Simulation summary

With SCAN+rVV10, we obtain for LuOsH6 (#166) a V/N of 7.9 Å^3/atom.

Measurements on unstrained ZnGeP2 (I-42d) find a volume of 20.05 Å³/atom (diffraction). Calculations on chalcopyrite ZnGeP2 (I-42d) (-0.5% biaxial strain in the (001) plane) with AM05 yield a V/N of 19.8 Å^3/atom.

Calculations on MgGa2GeN4 (#121) with PBEsol yield a V/N of 11.5 Å^3/atom.

Calculations on Zn3Al2S5Se (#146) with PBEsol yield a V/N of 20.8 Å^3/atom.